Calculated properties

compound, symmetry, system, measured, theory, remark, result
tetragonal Y11Ge10, No. 139, -, -, "r2SCAN, for the best-conducting or the mean polarisation", above a zero of ε1 at 3.66 eV that is too damped to count, lowest plasmon resonance energy (max-conductivity or avg. polarization) 15.04 eV
cubic MgCd3Se4, No. 215, -, -, "AMSET without the carriers' screening of phonons (r2SCAN's bands fitted to HSE06's, with spin-orbit coupling)", -, "μp at 600 K from AMSET 9 cm²/(V s); p-type PF_max (AMSET, 600 K) 8.7 μW/(cm K²); p-type Seebeck coefficient S (10¹⁹ cm⁻³, 600 K, AMSET) 437 μV/K; figure of merit zT at 600 K and optimal hole doping, using an assumed value of κl 0.38; μh (AMSET, 600 K, second-best axis) 9 cm²/(V s); polar optical phonon scattering rate of holes in the pure crystal at 600 K 208.7 per ps"
monoclinic FePS, No. 14, "wavelength: 850, thickness: 800, diameter: 10, bias: 2.8, gap: HSE06, bands: semilocal", -, "HSE06, without spin-orbit coupling", -, calculated photodiode band gap 1.19 eV
ZnTi6N4, P63/mmc, (10-19) surface, -, r2SCAN meta-GGA, -, surface energy 2.2 J/m2
tetragonal TiTaN2, No. 123, -, -, "r2SCAN, with independent particles", -, optical constant k of the film at 248 nm 1.09; n_film(248 nm) 2.20
tetragonal Nb4N5(100), No. 87, -, -, r2SCAN meta-GGA, -, vacuum work function 3.7 eV
monoclinic Y2Al2Ge3, No. 12, -, -, r2SCAN meta-GGA, -, ΔEf -0.6 eV atom⁻¹
monoclinic Na3AgSn2O6, No. 12, -, -, r2SCANh, -, calculated band-gap energy 2.2 eV
tetragonal SrNb2Sb2O9, No. 139, -, -, "a calculation of effective masses (r2SCAN on HSE06's structure, without spin-orbit coupling)", -, conduction-band density of states effective mass 1.00 m_e; hole density-of-states effective mass 4.98 m_e; avg. mh* 4.05 m_e; closest approach in energy of the next band to the lowest conduction band in the vicinity of the CBM 0.00 eV; minimum directional electron effective mass 0.38 m_e; largest principal value of the conduction-band effective mass tensor 4.60 m_e
α-LiFeO2-type LiInO2, -, -, "band gap 4.0 eV (tetragonal, powder, UV-vis diffuse reflectance)", HSE06+D3, -, calculated band-gap energy 3.6 eV
monoclinic SrMgCrF7, No. 14, -, -, r2SCAN+U, -, volume per atom 12 Å3/atom
rhombohedral Ca2Al3Ge, No. 166, -, -, "r2SCAN, for its lowest face", -, surface energy γ 0.82 J/m2; workfunction ϕ 2.89 eV
rhombohedral KIO3, No. 161, -, "KIO3 (P1): optical gap 4.02 eV (single crystal, 298 K, optical absorption edge)", HSE06 hybrid DFT, -, calculated band-gap energy 4.1 eV
orthorhombic WReCoB2(110), No. 44, spin-paired calculation, -, r2SCAN meta-GGA, -, vacuum work function 4.9 eV
orthorhombic Sc2SbSe, No. 59, -, -, r2SCAN meta-GGA, -, calculated band-gap energy 0.0 eV
cubic Zn4TeS3, No. 215, -, -, r2SCAN+rVV10, -, ΔEf -0.8 eV atom⁻¹
monoclinic Y5Au2, No. 15, -, -, r2SCAN meta-GGA, -, volume per atom 28 Å3/atom
hexagonal Cd4In2O7, No. 194, -, -, r2SCAN meta-GGA, -, bulk modulus B0 127 GPa
ScInSe2, R-3m, -, -, "an independent-particle absorption spectrum (r2SCAN, shifted to HSE06's gap)", -, long-wavelength birefringence in the independent-particle approximation 0.233; polarization anisotropy of the absorption onset 0.31 eV; zero-frequency IPA refractive index n(0) 3.07; ion-clamped dielectric constant within the independent-particle approximation (IPA) 9.42; calculated absorption onset relative to the band gap 1.48 eV
monoclinic Cu2Ga2TeSe3(110), No. 5, -, -, r2SCAN meta-GGA, -, surface energy 0.4 J/m2
mullite-type Al5O6(BO3), -, -, -, r2SCAN meta-GGA, -, r2SCAN high-frequency relative permittivity 2.58
tetragonal Fe4GaAl3(211), No. 139, -, -, r2SCAN meta-GGA, -, surface energy 1.9 J/m2
trigonal TlHf3S6, No. 164, -, -, r2SCAN meta-GGA, -, ρ 6.58 g cm⁻³; energy relative to competing phases 9 meV per atom; atomization energy per atom 5.53 eV atom⁻¹; N(EF) 0.26 per eV per atom
monoclinic K2GeTe4, No. 14, -, volume 37.42 Å³/atom (diffraction), HSE06 hybrid DFT, -, volume per atom 40 Å3/atom